crystal  space group  case  expt.  theory  remark  result
Mg2HgZnS4  I-42m  -  -  SCAN+rVV10  -  computed smallest direct gap 2.083 eV
HfZrTiSe6  Cm  uniaxially strained by +2% along [100], zero transverse strain  -  HSE06+D3  -  computed smallest direct gap 0.968 eV; energy relative to the unstrained cell 3.375 meV/atom; uniaxial stress, positive in tension 2.299 GPa
SrMn2O8  P-3m1  -  -  PBEsol  -  computed smallest direct gap 1.746 eV
MgZn3STe3  Amm2  +1% strain applied along the [100] axis  -  evGW0@r2SCAN  -  computed smallest direct gap 1.816 eV
Cd6HgTe7  R3m  -  -  r²SCAN  -  computed smallest direct gap 0.667 eV
SrSnSe2  P4/mmm  -  -  HSE06  -  computed smallest direct gap 0.378 eV
ScAl4N5  Immm  under biaxial strain of -3.6% in the (001) plane, other dimensions fixed  Sc0.20Al0.80N (wurtzite, P63mc): band gap = 5.4 eV (film, optical absorption)  HSE06  -  computed smallest direct gap 2.932 eV; median energy of the optical transitions 10.65 eV
Pb3HgZnS5  R3m  -  -  GW (G₀W₀@r2SCAN)  -  computed smallest direct gap 1.551 eV
WZ aluminium arsenide  -  -1% strain applied along the [0001] axis  unstrained AlAs (zincblende, F-43m): smallest direct gap = 3.14 eV (300 K, transmission)  PBE0@PBE  -  computed smallest direct gap 3.062 eV
R-Nb2O5  C2/m  -0.75% biaxial strain in the (100) plane  unstrained Nb2O5 (orthorhombic T-phase, Pbam): band gap = 3.42 eV (powder, UV-vis spectroscopy)  DD-r2SCANH  -  computed smallest direct gap 5.229 eV
Ba4Sr3MgGe4  Pm  +0.75% (001) biaxial strain  -  r²SCAN  -  computed smallest direct gap 0.357 eV
Li2BaSiO4  I-42m  +2% biaxial strain in the (100) plane, other dimensions held  -  PBEsol  -  computed smallest direct gap 4.572 eV
In2GaBP4  I-42m  lattice parameters set to In2GaBAs4 values  -  HSE06  -  computed smallest direct gap 1.036 eV
ICl3  P-1  at 1 GPa  -  Hartree-Fock  -  computed smallest direct gap 9.684 eV
Ge6SnSi3C6  Pm  +1% (001) biaxial strain  -  r2SCAN0  -  computed smallest direct gap 1.571 eV
TlCuSnTe3  P21/m  -  -  HSE06  doubtful  computed smallest direct gap 0.547 eV
ScAgS2  P3m1  -  -  HSE06  -  computed smallest direct gap 3.067 eV; shear modulus (Hill average) 23.46 GPa; Young's modulus (Hill average) 63.39 GPa; elastic constant C11 112.7 GPa; elastic constant C12 44.53 GPa; elastic constant C13 51.20 GPa
ScGaBr6  Fm-3m  -  -  DD-r2SCANH  -  computed smallest direct gap 2.142 eV
CsTaCl6 (cesium hexachlorotantalate(V))  C2/m  -  -  r²SCAN  -  computed smallest direct gap 3.143 eV
Sn4Zn2Se5Te  P3m1  -  -  HSE06  -  computed smallest direct gap 1.081 eV
wolframite-type gallium orthotantalate  -  +2% (010) biaxial strain  -  HSE06  -  computed smallest direct gap 5.236 eV; energy relative to the unstrained cell 10.07 meV/atom; mean in-plane stress, positive in tension 7.509 GPa
Ba3PbO5  P-43m  -  -  DD-RSH-CAM  -  computed smallest direct gap 2.640 eV
Ge2PN3  P21  -  -  GW (G₀W₀@HSE06)  -  computed smallest direct gap 2.680 eV; median energy of the optical transitions 6.108 eV
Cd3Zn3S2Se4  P3m1  -  -  HSE06  -  computed smallest direct gap 1.878 eV